Calculated properties

Pt2GaI7 [I41] by r²SCAN+D4 -> volume 38.9 Å³ per atom
Sc2K3Sb3 [No. 12] by r²SCAN -> volume 33.4 Å³ per atom
CsCoBr3 [P63/mmc] by r²SCAN+rVV10 -> volume 30.1 Å³ per atom
FeMn5C3 [No. 31] by r²SCAN -> volume 10.4 Å³ per atom
Cr3Co2O12 [No. 21] by r²SCAN+U -> volume 15.0 Å³ per atom
thallium gallium selenide [No. 140] by PBE -> volume 27.6 Å³ per atom [measured: volume 26.01 Å³/atom (diffraction)]
La3Ag3Bi4 [I-43d] by r²SCAN+rVV10 -> volume 27.7 Å³ per atom
AgRbCsIBr2 [No. 62] by HSEsol -> volume 38.3 Å³ per atom
Pd2MnF6 [No. 3] by r²SCAN+U -> volume 13.4 Å³ per atom
YScSe3 [P2/m] by r²SCAN+rVV10 -> volume 26.1 Å³ per atom
K3Lu(O2)3 [Cm] by HSE06 -> volume 17.6 Å³ per atom
V4Cs2O9 [No. 122] by r²SCAN+U -> volume 16.8 Å³ per atom
GaMg6LiO8 [No. 123] by HSE06 -> volume 9.2 Å³ per atom
AuLi2B2 [No. 187] by r²SCAN -> volume 11.4 Å³ per atom
PtUGe [No. 160] by r²SCAN -> volume 22.5 Å³ per atom [measured: PtUGe (Imm2): volume 19.36 Å³/atom (diffraction)]
Fe4CoLiO8 [No. 160] by r²SCAN+U -> volume 10.5 Å³ per atom